rVV10 predicts that Zr3InN (Pm-3m) has a lowest ω$_{opt}$(Γ) (< 0 if imaginary) of 133.3 cm-1.

PBEsol gives BaSiSe$_{3}$ (C2/m, No. 12) (remark: doubtful) an electron effective mass of 0.70 mₑ.

HSE06 gives Pb$_{2}$CuS$_{3}$ (Immm, No. 71) a density of electronic states g(E) within roughly 0.2 eV on either side of the Fermi level of 0.104 states/eV per atom, a G$_{H}$ of 25.24 GPa, a Hill-averaged Young's modulus of 66.05 GPa, a Hill-averaged Poisson ratio of 0.308, a polycrystalline longitudinal sound velocity of 3.636 km s⁻¹ and a v$_{t}$ (polycrystal) of 1.914 km s⁻¹.

PBEsol predicts that K$_{2}$Na$_{2}$HfTe$_{4}$ (C222, No. 21) (remark: without LO-TO splitting) has a highest optical phonon frequency at Γ of 222 cm-1.

r²SCAN gives Ir$_{3}$PtRh$_{4}$ (R$\bar{3}$m, No. 166) a cell volume per atom of 14.1 Å3/atom.

r²SCAN gives alpha-AgAlO$_{2}$ a bulk modulus B$_{0}$ of 176 GPa.

HISS gives RhZnCu$_{4}$ (F$\bar{4}$3m, No. 216) a bulk modulus B$_{0}$ of 143 GPa.

MACE-MPA-0 (machine-learned potential) predicts that NbCuAg (P63/mmc) (remark: without LO-TO splitting) has a highest optical phonon frequency at Γ of 212 cm-1.

r2SCAN+rVV10 predicts that Li$_{5}$InO$_{4}$ (P2/m, No. 10) has a calculated energy gap of 4.04 eV.

HSE06 predicts that Cs$_{3}$K$_{2}$AgSb$_{2}$ (R$\bar{3}$m, No. 166) (biaxially strained by -4.5% in the (0001) plane, cell otherwise fixed) has a calculated energy gap of 1.90 eV.

r2SCANh gives GdSbO$_{4}$ (P2/c, No. 13) a cell volume per atom of 12.8 Å3/atom.

PBEsol gives LiScIrSb (F$\bar{4}$3m, No. 216) (remark: without LO-TO splitting) a highest optical phonon frequency at Γ of 373 cm-1.

PBEsol0+SOC gives Hg4SSeTe2 (I-42m) (+1.2% uniaxial strain along [110]) a cell volume per atom of 29.9 Å3/atom.

HSEsol gives CrB-type TaB (+0.8% (001) biaxial strain) a cell volume per atom of 11.1 Å3/atom. Measurements on unstrained TaB (Cmcm) find a volume of 11.21 Å³/atom (diffraction).

PET-OMat-S (machine-learned potential) gives Pb5SiC2 (R3m) (remark: without LO-TO splitting) a highest optical phonon frequency at Γ of 466 cm-1.

PBEsol gives BaCu$_{2}$Sn$_{2}$ (C2/m, No. 12) a cell volume per atom of 23.2 Å3/atom.